DFT results

| formula | system | observed | method | IP [eV] |
|---|---|---|---|---|
| cuprite (cuprous oxide) | (111)-oriented surface, 12.5 Å film | ionisation energy 5.78 eV ((111) face, 90 K, 6 eV laser photoemission) | DFT-PBE | 4.8 |